compound; symmetry; case; theory; remark; result; observed
cooperite (PtS); -; -; DFT (PBEsol); -; mean atomic volume 18 A^3/atom; volume = 18.36 Å³/atom (diffraction)
Nb2VN3; P-6m2, No. 187; +1.2% isotropic strain within the (0001) plane; DFT (r2SCAN); -; mean atomic volume 10 A^3/atom; -
Bi2Se; P-3m1; +1% biaxial strain in the (0001) plane; GFN1-xTB (tight binding); doubtful: it relaxed to a cell whose proportions differ from the given one's by over 8%; mean atomic volume 28 A^3/atom; -
TiGeSiO6; P2, No. 3; uniaxial strain ∥ [010]: -2%; GLLB-SC; -; calculated minimum direct band gap 6.958 eV; -
YPdIn; F-43m, No. 216; -; DFT (r2SCAN); -; compression modulus 81 GPa; -
LiZnC12; P6/mmm, No. 191; -0.8% isotropic strain within the (11-20) plane; DFT (PBE); -; mean atomic volume 13 A^3/atom; -
NbMoSe2Te2; P3m1; -; r²SCAN+rVV10; -; density of states N(E) averaged over approximately E_F ± 0.2 eV 0.530 states/eV per atom; -
La4O4SSe; P2/m, No. 10; +2.4% isotropic strain within the (001) plane; DFT (PBE); -; mean atomic volume 21 A^3/atom; -
ScAlO3; R32, No. 155; -; DFT (LDA); -; calculated VBM–CBM gap 4.3 eV; -
MnFePtNi9; P3m1, No. 156; -; optB88-vdW; doubtful: it includes the strain energy of another functional's geometry; formation energy from the elements -0.1 eV per atom; -
TlGaBi2; P4/mmm; -0.8% uniaxial strain along [100]; DFT (PBEsol); doubtful; ⟨v_F⟩ 6.332 10⁵ m/s; -
InGaMgO4; R3m; -; DFT (LDA); -; mean atomic volume 12 A^3/atom; -
Ru2MoGe2Si4; Cm, No. 8; -; DFT (PBE); -; mean atomic volume 14 A^3/atom; -
Sb2STe2; Cm, No. 8; -; r²SCAN+D3(BJ); -; directional harmonic mean hole mass ⟨1/m_h*⟩⁻¹ 0.209 m_0; -
HfGeCSi; P3m1, No. 156; -; rev-vdW-DF2; doubtful: it includes the strain energy of another functional's geometry; formation energy from the elements -0.1 eV per atom; -
TiNbRuCo; P4mm; -; PET-OMat-S (machine-learned potential); -; minimum optical phonon frequency ω_min at the Γ point (imaginary modes negative) 139.5 cm^-1; -
Zr2TiMoSi8; P2, No. 3; uniaxial strain ∥ [100]: +2%; DFT (PBE); -; "density of states N(E) averaged over approximately E_F ± 0.4 eV 0.342 states/eV per atom; strain energy per atom 3.890 meV/atom; uniaxial tensile stress (negative in compression) 4.152 GPa"; -
SiSe2; P3121, No. 152; +0.5% isotropic strain within the (0001) plane; DFT (PBEsol); -; "strain energy per atom 0.079 meV/atom; mean in-plane stress (negative in compression) 0.300 GPa"; -
Ba3Zr2TiO9; P4/mmm, No. 123; -; hybrid DFT (HSE06); -; calculated minimum direct band gap 3.386 eV; -
LiAgSnNi3O8; R3m; -; DFT (PBEsol); doubtful; "density of states N(E) averaged over approximately E_F ± 0.4 eV 0.421 states/eV per atom; spin polarization near the Fermi level 56.89 %"; -
Mg3SnSi2N6; P31m; +1% biaxial strain in the (11-20) plane; DFT (PBE); -; mean atomic volume 12 A^3/atom; -
cubic BaZrO3; -; -1.6% isotropic strain within the (110) plane; PET-OMAD-S (machine-learned potential); -; mean atomic volume 14 A^3/atom; unstrained BaZrO3 (Pm-3m): volume = 14.73 Å³/atom (diffraction)
wurtzite AlP; -; -; BLYP; without LO-TO splitting; highest phonon wavenumber at q = 0 (without LO–TO splitting) 412 cm^-1; -
In7GaN8; P3m1; -; hybrid DFT (HSE06); -; calculated minimum direct band gap 0.851 eV; -
Pb3Zr2O7; I4/mmm, No. 139; under an applied pressure of 12 GPa; hybrid DFT (HSE06); -; calculated VBM–CBM gap 3.0 eV; -
Sc3InN4; Cmmm; +1% uniaxial strain along [001]; GW (G0W0 from PBE); -; calculated VBM–CBM gap 1.7 eV; -
InCuO; Pma2, No. 28; -; PBE+U; -; density of states N(E) averaged over approximately E_F ± 0.4 eV 0.152 states/eV per atom; -
IrAgCdSn; P21, No. 4; (100) in-plane biaxial strain of +1.6%, no out-of-plane cell relaxation; PET-OMAD-S (machine-learned potential); -; "strain energy per atom 7.131 meV/atom; mean in-plane stress (negative in compression) 3.718 GPa"; -
ordered SnS0.5Se1.5; Pm, No. 6; uniaxial strain ∥ [001]: +0.8%; PBE+D3(BJ); -; "longest S–neighbour distance in the first coordination sphere 2.622 Å; mean lateral strain ε_lat -0.256 %"; -
ZnSiN2; P-6m2, No. 187; -; r²SCAN+D3(BJ); -; "second-order elastic constant C44 133.3 GPa; isotropic Poisson ratio (VRH) 0.342; polycrystalline longitudinal elastic wave velocity v_l 7.911 km/s; transverse acoustic velocity v_T in polycrystalline form 3.874 km/s; θ_D from elastic constants 603.8 K"; -
ordered HfTa0.5Nb0.5N2; Pmm2, No. 25; -; r²SCAN+rVV10; -; formation energy from the elements -1.7 eV per atom; -
NbTi3O8; C222, No. 21; -; DFT (PBE); -; mean atomic volume 12 A^3/atom; -